Calculated properties

## Ga3AlPAs3 (space group Pmm2)
DFT-HSE06 results
volume: 22.2 Å³ per atom

## Li$_{2}$NiPbO$_{4}$ (space group #10)
CHGNet 0.3.0 (machine-learned potential) results
volume: 10.8 Å³ per atom

## α-PbO2-type MgH$_{2}$, uniaxial [010] strain of +0.8%
MACE-MPA-0 (machine-learned potential) results
volume: 10.1 Å³ per atom
expt.: unstrained MgH2 (P42/mnm): volume = 10.27 Å³/atom (diffraction)

## CdO (space group #225)
revTPSS results
volume: 13.2 Å³ per atom
expt.: volume = 12.94 Å³/atom (diffraction)

## Mn2AlGa (space group P4/mmm)
DFT-r2SCAN results
volume: 13.4 Å³ per atom

## LiAuSe (space group #63)
DFT-HSE06 results
volume: 25.2 Å³ per atom

## Sr$_{2}$PtLi (space group #160)
DFT-PBEsol results
volume: 31.4 Å³ per atom

## Ta8Nb2VMo (space group I4/mmm)
DFT-PBEsol results
volume: 17.1 Å³ per atom

## GeSSe (space group #6)
r2SCAN+rVV10 results
volume: 21.4 Å³ per atom

## Ta$_{3}$Co$_{7}$MoAl (space group #156)
PET-OMat-S (machine-learned potential) results
volume: 13.0 Å³ per atom

## SnSc$_{2}$Se$_{2}$Te$_{2}$ (space group #5), ordered variant in Imm2
DFT-PBEsol results
volume: 27.3 Å³ per atom

## Ce2FeGe4 (space group Amm2)
MACE-MPA-0 (machine-learned potential) results
volume: 20.4 Å³ per atom

## LuSeO$_{3}$F (space group #2)
DFT-PBEsol results
volume: 15.3 Å³ per atom

## Tl$_{2}$FeF$_{5}$ (space group #123)
DFT-r2SCAN results
volume: 18.8 Å³ per atom

## C$_{3}$H$_{4}$I$_{2}$O$_{2}$ (space group #14), under an applied pressure of 1 GPa
r2SCAN+D3(BJ)-ATM results
volume: 15.1 Å³ per atom
expt.: C3H4I2O2 (P21/c) at ambient pressure: volume = 16.35 Å³/atom (130 K, diffraction)

## PtCo2CuAl4 (space group R-3m)
EAM (force field) results
volume: 13.4 Å³ per atom

## In3GaAl4SbAs7 (space group Pm), +1.2% biaxial strain in the (100) plane
DFT-r2SCAN results
volume: 26.0 Å³ per atom

## Ti$_{5}$Ag$_{3}$ (space group #123)
DFT-PBEsol results
volume: 16.6 Å³ per atom

## C$_{12}$O$_{12}$Ru$_{4}$S$_{4}$ (space group #217), under an applied pressure of 3 GPa
optB88-vdW results
volume: 14.1 Å³ per atom

## spinel Ni$_{2}$GeO$_{4}$, under an applied pressure of 2.5 GPa
MACE-MPA-0 (machine-learned potential) results
volume: 10.2 Å³ per atom

## HgCdSeTe (space group #25), ordered Pmm2 structure with 67% unlike-atom pairs
SOGGA results
volume: 31.1 Å³ per atom

## Cd$_{3}$Zn$_{3}$Se$_{5}$Te (space group #156), biaxial ε$_{∥}$ = -0.8%, (0001) plane
PET-MAD-S 1.6 (machine-learned potential) results
volume: 26.4 Å³ per atom

## TiZrPtS6 (space group P3m1), at 3 GPa
r2SCAN+D3(BJ) results
volume: 18.9 Å³ per atom

## Na2BrI (space group R-3m)
DFT-r2SCAN results
volume: 29.7 Å³ per atom